Sr3Zn4 (space group Immm)
functional: HSE
volume: 30.1 A^3/atom

Ag3Sb (space group Pmmn), +1.5% biaxial strain in the (010) plane
functional: r²SCAN+SOC
volume: 19.7 A^3/atom
experiment: unstrained Ag3Sb (Pmmn): volume = 19.03 Å³/atom (diffraction)

TaS (space group P63/mmc)
functional: HSEsol
volume: 14.8 A^3/atom

chalcopyrite CuGaSe2
functional: GGA-PBEsol
volume: 21.5 A^3/atom
experiment: volume = 21.76 Å³/atom (293 K, diffraction)

LiSc2BiO6 (space group R3), at p = 8 GPa
functional: WC
volume: 11.3 A^3/atom

CdPb3Sn2Se4Te2 (space group C2)
functional: HSE
volume: 29.6 A^3/atom

Cd3Zn2SeTe4 (space group R3m)
functional: DFT-LDA
volume: 29.1 A^3/atom

BaSrGa4 (space group P6/mmm)
functional: PET-OMat-S (machine-learned potential)
volume: 27.9 A^3/atom

CaHf2Ir2 (space group I4/mmm)
functional: r²SCAN-L
volume: 22.1 A^3/atom

ZrAuZn (space group Amm2)
functional: r²SCAN
volume: 17.7 A^3/atom

InGaAt6 (space group C2)
functional: PET-MAD-S 1.6+D3(BJ) (machine-learned potential)
volume: 38.8 A^3/atom

MgBe2Te3 (space group Cc)
functional: r²SCAN
volume: 26.0 A^3/atom